Relaxed structures from a DFT study of interstitial Ru in AlP (F-43m)

They can include metastable forms and reference structures, such as a clean host or a free molecule. Learned potentials proposed many of the starting structures, and made any amorphous part.

A periodic cell (Al27P27Ru, charge +3, net moment 3 μB), relaxed in HSE06 with forces of up to 0.13 eV/Å left:
55
Lattice="-8.2175 0 8.2175 0 8.2175 8.2175 -8.2175 8.2175 0" pbc="T T T"
Al -0.076 0.137 0.065
Al -2.702 2.753 0.059
Al -5.495 5.465 0.153
Al -2.671 0.137 2.667
Al -0.042 2.71 2.703
Al -5.47 2.735 2.776
Al -8.198 5.469 2.762
Al -2.752 5.463 2.77
Al -5.48 8.182 2.758
P -4.119 4.109 4.123
P -6.846 6.834 4.113
P -9.563 9.598 4.155
Al -5.49 0.092 5.487
Al -8.191 2.735 5.493
Al -2.765 2.745 5.474
Al -10.81 5.459 5.469
Al -5.481 5.474 5.482
Al -0.151 5.508 5.495
Al -8.199 8.181 5.482
Al -2.771 8.213 5.487
Al -5.46 10.83 5.493
P -6.842 4.107 6.843
P -4.116 6.844 6.843
P -9.573 6.847 6.872
P -12.316 9.57 6.862
P -6.874 9.575 6.855
P -9.607 12.296 6.867
Al -5.49 2.741 8.194
Al -8.193 5.464 8.207
Al -2.76 5.484 8.197
Al -10.954 8.199 8.226
Al -5.475 8.211 8.188
Al -8.226 10.936 8.227
P -9.572 4.144 9.607
P -12.305 6.846 9.609
P -6.865 6.88 9.562
P -15.03 9.598 9.615
P -9.597 9.577 9.578
P -4.143 9.61 9.566
P -12.309 12.292 9.563
P -6.867 12.275 9.622
P -9.586 15.038 9.59
Al -5.468 5.497 10.798
Al -8.236 8.216 10.942
Al -10.951 10.934 10.947
P -9.615 6.881 12.315
P -12.32 9.572 12.298
P -6.864 9.56 12.317
P -9.559 12.275 12.307
P -12.242 15.012 12.28
P -15.04 12.34 12.353
Ru -13.717 13.827 13.663
P -9.625 9.621 15.043
P -12.358 12.308 15.037
P -15.111 15.009 15.167

A periodic cell (Al27P27Ru, charge +3, net moment 5 μB), relaxed in HSE06 with forces of up to 0.14 eV/Å left:
55
Lattice="-8.2175 0 8.2175 0 8.2175 8.2175 -8.2175 8.2175 0" pbc="T T T"
Al -0.064 0.072 0.061
Al -2.675 2.674 0.071
Al -5.47 5.474 0.144
Al -2.681 0.07 2.679
Al -0.072 2.679 2.672
Al -5.465 2.756 2.757
Al -8.207 5.479 2.756
Al -2.759 5.463 2.757
Al -5.487 8.199 2.764
P -4.115 4.116 4.122
P -6.847 6.84 4.112
P -9.58 9.586 4.141
Al -5.483 0.151 5.481
Al -2.755 2.75 5.473
Al -8.199 2.75 5.49
Al -10.82 5.474 5.49
Al -5.482 5.476 5.484
Al -0.139 5.477 5.473
Al -8.197 8.196 5.475
Al -2.76 8.198 5.489
Al -5.477 10.82 5.485
P -6.844 4.113 6.847
P -4.111 6.838 6.848
P -9.573 6.87 6.871
P -12.301 9.597 6.876
P -6.87 9.579 6.87
P -9.595 12.306 6.866
Al -5.488 2.748 8.204
Al -8.2 5.47 8.201
Al -2.754 5.478 8.207
Al -10.946 8.218 8.235
Al -5.473 8.197 8.197
Al -8.229 10.943 8.233
P -9.589 4.138 9.583
P -12.307 6.869 9.61
P -6.868 6.87 9.57
P -15.041 9.588 9.597
P -9.585 9.581 9.597
P -4.141 9.587 9.58
P -12.315 12.307 9.581
P -6.867 12.307 9.601
P -9.587 15.049 9.588
Al -5.489 5.476 10.823
Al -8.225 8.214 10.955
Al -10.95 10.944 10.951
P -9.613 6.865 12.307
P -12.307 9.577 12.311
P -6.871 9.608 12.298
P -15.079 12.306 12.322
P -9.578 12.305 12.314
P -12.319 15.085 12.323
Ru -13.697 13.701 13.695
P -9.598 9.593 15.039
P -12.32 12.315 15.076
P -15.075 15.08 15.077

A periodic cell (Al27P27Ru, charge +2), relaxed in DD-RSH-CAM:
55
Lattice="-8.2175 0 8.2175 0 8.2175 8.2175 -8.2175 8.2175 0" pbc="T T T"
Al -2.756 5.455 2.737
Al -5.509 8.213 2.711
Al -8.216 10.924 2.717
P -4.12 4.094 4.1
P -6.855 6.829 4.096
P -9.601 9.577 4.101
Al -8.229 8.196 5.437
Al -2.756 2.726 5.464
Al -5.483 5.455 5.464
Al -2.732 8.213 5.488
Al -8.216 13.701 5.493
Al -10.87 5.558 5.568
Al -5.589 10.836 5.571
P -6.853 4.089 6.832
P -4.116 6.828 6.834
P -12.337 9.577 6.835
P -9.601 12.31 6.836
P -9.544 6.877 6.894
P -6.907 9.514 6.891
Al -8.228 5.415 8.21
Al -11.002 8.196 8.208
Al -5.452 8.196 8.211
Al -0.012 8.207 8.208
Al -13.721 10.924 8.22
Al -2.736 10.924 8.198
Al -8.228 10.964 8.21
Al -10.944 13.7 8.22
Al -5.513 13.702 8.198
P -6.912 6.878 9.524
P -9.547 9.514 9.53
P -9.604 4.089 9.585
P -12.341 6.829 9.583
P -15.083 9.571 9.571
P -4.119 9.577 9.583
P -6.856 12.311 9.582
P -9.592 15.065 9.57
P -12.322 12.306 9.651
Al -10.867 10.836 10.847
Al -5.585 5.558 10.851
Al -8.241 13.701 10.924
Al -10.95 16.409 10.931
Al -8.226 8.196 10.984
Al -5.483 10.944 10.954
P -9.603 6.829 12.321
P -12.338 9.648 12.317
P -6.855 9.577 12.318
P -15.003 12.307 12.333
Ru -12.339 12.325 12.315
P -9.672 12.309 12.304
P -12.335 14.981 12.32
Al -8.24 10.925 13.701
Al -13.724 16.409 13.705
P -12.351 12.309 14.984
P -9.593 9.572 15.062
P -15.084 15.066 15.064

A periodic cell (Al27P27Ru, charge +1, net moment 1 μB), relaxed in DD-RSH-CAM:
55
Lattice="-8.2175 0 8.2175 0 8.2175 8.2175 -8.2175 8.2175 0" pbc="T T T"
Al -2.735 0.036 2.719
Al -2.739 5.444 2.732
Al -5.503 8.148 2.719
P -4.119 4.095 4.101
P -6.885 6.8 4.095
P -9.573 9.607 4.099
Al -8.23 8.197 5.441
Al -5.504 0.035 5.481
Al -2.741 2.738 5.469
Al -5.5 5.444 5.469
Al -10.932 5.593 5.528
Al -2.735 8.147 5.482
Al -5.527 10.799 5.534
P -6.872 4.077 6.835
P -4.123 6.799 6.849
P -12.333 9.606 6.849
P -9.584 12.323 6.839
P -9.561 6.873 6.88
P -6.893 9.52 6.88
Al -8.228 5.431 8.209
Al -11.001 8.197 8.207
Al -5.454 8.196 8.212
Al -0.011 8.208 8.209
Al -13.717 10.941 8.235
Al -8.228 10.954 8.21
Al -10.951 13.681 8.235
Al -5.505 13.682 8.183
P -6.897 6.874 9.537
P -9.563 9.521 9.54
P -9.584 4.077 9.583
P -12.333 6.8 9.568
P -15.063 9.552 9.582
P -4.124 9.607 9.569
P -12.326 12.309 9.641
P -6.872 12.325 9.579
P -9.609 15.081 9.577
Al -5.526 5.592 10.889
Al -10.929 10.8 10.886
Al -16.389 10.941 10.944
Al -5.498 10.957 10.95
Al -8.283 13.683 10.931
Al -8.226 8.197 10.979
P -9.572 6.799 12.322
P -12.337 9.503 12.318
P -6.883 9.608 12.319
P -14.971 12.305 12.336
Ru -12.34 12.326 12.315
P -9.705 12.309 12.299
P -12.338 15.123 12.316
Al -8.285 10.943 13.692
Al -16.391 13.681 13.704
P -12.348 12.309 14.994
P -9.613 9.553 15.052
P -15.066 15.08 15.057
Al -10.957 10.942 16.401

A periodic cell (Al27P27Ru, net moment 2 μB), relaxed in DD-RSH-CAM:
55
Lattice="-8.2175 0 8.2175 0 8.2175 8.2175 -8.2175 8.2175 0" pbc="T T T"
Al -8.217 8.217 0.001
Al -2.743 5.475 2.745
Al -5.477 8.22 2.744
P -4.11 4.104 4.112
P -6.847 6.842 4.101
P -9.587 9.591 4.101
Al -10.898 5.535 5.541
Al -5.475 5.477 5.479
Al -8.218 8.211 5.456
Al -10.955 10.949 5.481
Al -5.534 10.894 5.539
Al -8.205 13.69 5.484
P -6.84 4.098 6.839
P -4.098 6.844 6.848
P -12.336 9.592 6.849
P -9.59 12.331 6.848
P -9.55 6.876 6.887
P -6.878 9.551 6.882
Al -8.216 5.439 8.22
Al -10.982 8.211 8.22
Al -5.452 8.211 8.222
Al -13.695 10.955 8.23
Al -8.216 10.975 8.22
Al -10.954 13.691 8.23
Al -5.481 13.691 8.211
P -9.594 4.098 9.6
P -12.337 6.843 9.592
P -6.886 6.878 9.553
P -15.065 9.584 9.589
P -9.555 9.551 9.558
P -4.097 9.59 9.591
P -12.327 12.331 9.586
P -6.846 12.333 9.594
P -9.587 15.073 9.587
Al -5.537 5.535 10.898
Al -10.9 10.894 10.901
Al -8.216 8.213 10.986
Al -5.478 10.949 10.957
Al -16.421 10.956 10.963
Al -8.231 13.692 10.957
Al -10.959 16.423 10.963
P -9.588 6.841 12.338
P -12.327 9.586 12.328
P -6.846 9.593 12.338
P -15.064 12.333 12.328
Ru -12.329 12.345 12.326
P -9.589 12.331 12.328
P -12.328 15.067 12.329
Al -10.957 8.22 13.695
Al -8.231 10.955 13.696
Al -13.693 16.425 13.696
P -9.591 9.585 15.068
P -12.327 12.332 15.069
P -15.065 15.071 15.068
Al -10.959 10.958 16.428

A periodic cell (Al27P27Ru, charge -1, net moment 1 μB), relaxed in DD-RSH-CAM with forces of up to 0.14 eV/Å left:
55
Lattice="-8.2175 0 8.2175 0 8.2175 8.2175 -8.2175 8.2175 0" pbc="T T T"
Al -0.029 0.045 0.029
Al -2.722 0.041 2.721
Al -2.734 5.469 2.74
Al -5.473 8.207 2.733
Al -8.222 10.948 2.74
P -4.11 4.104 4.113
P -6.847 6.846 4.111
P -9.58 9.594 4.118
Al -5.48 5.471 5.484
Al -8.225 8.206 5.486
Al -2.732 8.207 5.476
Al -5.485 10.93 5.479
Al -10.952 10.953 5.491
P -12.334 9.572 6.84
P -9.573 12.339 6.844
P -6.849 4.1 6.852
P -9.595 6.842 6.855
P -4.109 6.846 6.851
P -6.861 9.575 6.86
Al -8.223 5.47 8.223
Al -10.961 8.213 8.22
Al -5.486 8.207 8.226
Al -13.686 10.949 8.225
Al -2.744 10.95 8.224
Al -8.217 10.96 8.221
Al -10.951 13.691 8.224
P -9.589 4.095 9.588
P -12.322 6.838 9.584
P -6.856 6.841 9.594
P -15.062 9.595 9.6
P -9.586 9.589 9.592
P -4.118 9.595 9.581
P -12.331 12.337 9.599
P -6.841 12.339 9.579
P -9.59 15.073 9.593
Al -8.215 8.212 10.966
Al -10.958 10.959 10.962
Al -5.489 10.951 10.959
Al -13.699 13.711 10.992
Al -8.222 13.69 10.957
P -12.265 15.127 12.248
P -9.579 6.836 12.329
P -12.318 9.574 12.32
P -6.836 9.57 12.343
P -15.088 12.268 12.294
P -9.601 12.34 12.337
Al -8.223 10.951 13.689
Al -16.385 13.712 13.702
Ru -13.699 13.719 13.708
Al -11 13.721 13.698
Al -13.695 16.367 13.705
P -9.601 9.599 15.063
P -12.309 12.264 15.082
P -15.144 15.137 15.146
Al -13.7 13.719 16.395

A periodic cell (Al27P27Ru, charge -2), relaxed in DD-RSH-CAM:
55
Lattice="-8.2175 0 8.2175 0 8.2175 8.2175 -8.2175 8.2175 0" pbc="T T T"
Al -8.228 8.215 0.011
Al -10.951 8.214 2.737
Al -8.22 10.945 2.742
P -4.103 4.102 4.107
P -6.854 6.847 4.112
P -9.587 9.584 4.106
Al -5.476 5.471 5.479
Al -8.221 8.223 5.495
Al -10.947 10.944 5.493
P -9.599 6.835 6.835
P -12.337 9.574 6.843
P -6.837 9.61 6.839
P -9.569 12.337 6.841
P -6.852 4.107 6.853
P -4.108 6.848 6.854
Al -8.229 5.481 8.231
Al -10.962 8.203 8.212
Al -5.49 8.224 8.224
Al -13.692 10.943 8.229
Al -2.74 10.948 8.22
Al -8.215 10.956 8.217
Al -10.951 13.679 8.226
P -9.59 4.091 9.593
P -12.34 6.841 9.578
P -6.836 6.838 9.598
P -15.073 9.581 9.594
P -9.589 9.58 9.592
P -4.101 9.585 9.588
P -12.338 12.334 9.602
P -6.84 12.334 9.574
P -9.589 15.062 9.591
Al -10.949 5.486 10.952
Al -13.685 8.219 10.96
Al -8.21 8.203 10.967
Al -5.487 10.944 10.951
Al -10.962 10.959 10.964
Al -13.689 13.693 11.035
Al -8.224 13.678 10.954
P -9.575 6.837 12.344
P -12.339 9.609 12.339
P -6.839 9.575 12.339
P -15.13 12.297 12.257
P -9.604 12.336 12.341
P -12.283 15.145 12.271
Al -10.956 8.221 13.686
Al -8.228 10.944 13.693
Al -13.698 11.052 13.696
Al -16.351 13.694 13.708
Ru -13.706 13.692 13.704
Al -11.042 13.695 13.69
Al -13.697 16.363 13.701
P -9.593 9.583 15.075
P -12.269 12.295 15.131
P -15.119 15.151 15.122
Al -13.706 13.696 16.358

A periodic cell (Al27P27Ru, charge +4, net moment 2 μB), relaxed in DD-RSH-CAM with forces of up to 0.15 eV/Å left:
55
Lattice="-8.2175 0 8.2175 0 8.2175 8.2175 -8.2175 8.2175 0" pbc="T T T"
Al -0.11 0.134 0.088
Al -2.681 2.733 0.075
Al -5.479 5.465 0.191
Al -2.65 0.133 2.637
Al -0.075 2.685 2.666
Al -5.468 2.746 2.779
Al -8.187 5.471 2.775
Al -2.759 5.464 2.776
Al -5.479 8.185 2.767
P -4.12 4.111 4.124
P -6.838 6.837 4.119
P -9.575 9.592 4.165
Al -5.486 0.132 5.482
Al -8.189 2.748 5.491
Al -2.77 2.757 5.476
Al -10.772 5.462 5.485
Al -5.48 5.473 5.484
Al -0.185 5.495 5.477
Al -8.19 8.181 5.482
Al -2.776 8.208 5.486
Al -5.468 10.808 5.492
P -6.84 4.109 6.841
P -4.12 6.846 6.838
P -9.565 6.863 6.882
P -12.308 9.581 6.871
P -6.875 9.572 6.863
P -9.606 12.296 6.876
Al -5.487 2.754 8.19
Al -8.188 5.465 8.199
Al -2.774 5.482 8.186
Al -10.948 8.21 8.233
Al -5.473 8.205 8.185
Al -8.224 10.938 8.229
P -9.577 4.158 9.601
P -12.296 6.86 9.617
P -6.878 6.89 9.558
P -15.02 9.591 9.599
P -9.593 9.585 9.58
P -4.15 9.608 9.569
P -12.305 12.294 9.571
P -6.871 12.279 9.622
P -9.588 15.008 9.59
Al -5.487 5.494 10.767
Al -8.239 8.225 10.942
Al -10.949 10.934 10.949
P -9.618 6.887 12.306
P -12.317 9.574 12.301
P -6.871 9.576 12.309
P -9.561 12.279 12.301
P -12.268 14.984 12.313
P -15.031 12.338 12.366
Ru -13.717 13.788 13.671
P -9.617 9.616 15.029
P -12.365 12.325 15.026
P -15.079 14.983 15.133

A periodic cell (Al27P27Ru, charge +4, net moment 4 μB), relaxed in DD-RSH-CAM:
55
Lattice="-8.2175 0 8.2175 0 8.2175 8.2175 -8.2175 8.2175 0" pbc="T T T"
Al -0.09 0.113 0.089
Al -2.679 2.688 0.067
Al -5.47 5.476 0.16
Al -2.654 0.113 2.654
Al -0.063 2.692 2.68
Al -5.47 2.765 2.754
Al -8.193 5.48 2.773
Al -2.761 5.46 2.759
Al -5.484 8.193 2.764
P -4.116 4.106 4.121
P -6.836 6.837 4.12
P -9.578 9.588 4.149
Al -5.482 0.195 5.479
Al -8.209 2.764 5.487
Al -2.753 2.762 5.477
Al -10.802 5.478 5.492
Al -5.48 5.468 5.485
Al -0.158 5.486 5.478
Al -8.195 8.188 5.476
Al -2.76 8.192 5.484
Al -5.477 10.795 5.488
P -6.843 4.101 6.846
P -4.119 6.839 6.838
P -9.571 6.87 6.879
P -12.299 9.598 6.879
P -6.872 9.561 6.874
P -9.597 12.303 6.873
Al -5.483 2.761 8.208
Al -8.2 5.464 8.198
Al -2.77 5.482 8.191
Al -10.944 8.219 8.239
Al -5.475 8.189 8.199
Al -8.224 10.941 8.228
P -9.588 4.133 9.586
P -12.302 6.866 9.611
P -6.882 6.867 9.568
P -15.033 9.59 9.6
P -9.583 9.584 9.591
P -4.146 9.587 9.577
P -12.306 12.303 9.583
P -6.874 12.304 9.602
P -9.59 15.009 9.589
Al -5.484 5.489 10.8
Al -8.23 8.219 10.951
Al -10.95 10.937 10.951
P -9.611 6.863 12.298
P -12.307 9.565 12.309
P -6.877 9.611 12.298
P -15.057 12.295 12.339
P -9.583 12.302 12.304
P -12.315 15.055 12.32
Ru -13.703 13.73 13.691
P -9.601 9.59 15.033
P -12.335 12.302 15.058
P -15.075 15.054 15.08

A periodic cell (Al27P27Ru, charge +3, net moment 3 μB), relaxed in DD-RSH-CAM with forces of up to 0.13 eV/Å left:
55
Lattice="-8.2175 0 8.2175 0 8.2175 8.2175 -8.2175 8.2175 0" pbc="T T T"
Al -0.078 0.134 0.068
Al -2.698 2.749 0.061
Al -5.494 5.464 0.15
Al -2.669 0.133 2.666
Al -0.045 2.708 2.699
Al -5.469 2.736 2.773
Al -8.198 5.468 2.763
Al -2.752 5.464 2.77
Al -5.479 8.184 2.759
P -4.119 4.109 4.123
P -6.846 6.835 4.113
P -9.565 9.595 4.154
Al -5.488 0.1 5.488
Al -8.192 2.735 5.493
Al -2.763 2.746 5.473
Al -10.81 5.457 5.47
Al -5.481 5.475 5.482
Al -0.153 5.504 5.495
Al -8.199 8.182 5.483
Al -2.771 8.215 5.486
Al -5.46 10.84 5.494
P -6.842 4.107 6.842
P -4.117 6.845 6.843
P -9.572 6.847 6.871
P -12.314 9.574 6.865
P -6.872 9.577 6.853
P -9.609 12.295 6.869
Al -5.491 2.743 8.197
Al -8.193 5.465 8.208
Al -2.761 5.484 8.197
Al -10.954 8.198 8.227
Al -5.476 8.212 8.188
Al -8.225 10.937 8.226
P -9.572 4.145 9.606
P -12.306 6.846 9.61
P -6.864 6.88 9.561
P -15.031 9.595 9.613
P -9.597 9.578 9.578
P -4.141 9.607 9.567
P -12.308 12.292 9.563
P -6.868 12.275 9.622
P -9.586 15.033 9.591
Al -5.469 5.495 10.798
Al -8.237 8.215 10.941
Al -10.952 10.935 10.948
P -9.617 6.881 12.315
P -12.323 9.575 12.302
P -6.865 9.562 12.315
P -15.052 12.333 12.342
P -9.559 12.275 12.307
P -12.238 15.02 12.279
Ru -13.72 13.822 13.661
P -9.622 9.616 15.043
P -12.345 12.304 15.05
P -15.114 15.019 15.169

A periodic cell (Al27P27Ru, charge +3, net moment 5 μB), relaxed in DD-RSH-CAM with forces of up to 0.13 eV/Å left:
55
Lattice="-8.2175 0 8.2175 0 8.2175 8.2175 -8.2175 8.2175 0" pbc="T T T"
Al -0.066 0.073 0.061
Al -2.674 2.672 0.073
Al -5.47 5.473 0.15
Al -2.68 0.071 2.678
Al -0.073 2.677 2.671
Al -5.466 2.755 2.757
Al -8.206 5.479 2.758
Al -2.759 5.462 2.758
Al -5.485 8.197 2.762
P -4.116 4.117 4.122
P -6.846 6.842 4.113
P -9.579 9.585 4.141
Al -5.483 0.161 5.481
Al -8.2 2.75 5.49
Al -2.754 2.75 5.473
Al -10.814 5.473 5.49
Al -5.482 5.476 5.483
Al -0.145 5.477 5.473
Al -8.198 8.194 5.477
Al -2.76 8.197 5.487
Al -5.476 10.815 5.485
P -6.843 4.113 6.847
P -4.112 6.839 6.847
P -9.573 6.87 6.874
P -12.3 9.601 6.877
P -6.869 9.576 6.869
P -9.596 12.306 6.867
Al -5.489 2.748 8.205
Al -8.2 5.469 8.201
Al -2.754 5.478 8.206
Al -10.946 8.219 8.236
Al -5.474 8.196 8.197
Al -8.226 10.943 8.23
P -9.589 4.139 9.583
P -12.305 6.869 9.61
P -6.87 6.871 9.569
P -15.041 9.587 9.598
P -9.585 9.586 9.596
P -4.141 9.586 9.58
P -12.314 12.306 9.58
P -6.868 12.307 9.603
P -9.587 15.047 9.588
Al -5.489 5.476 10.816
Al -8.226 8.214 10.955
Al -10.951 10.944 10.953
P -9.613 6.866 12.305
P -12.309 9.575 12.311
P -6.873 9.611 12.297
P -15.082 12.303 12.318
P -9.577 12.305 12.313
P -12.318 15.086 12.321
Ru -13.698 13.699 13.696
P -9.599 9.592 15.038
P -12.315 12.312 15.08
P -15.075 15.081 15.079
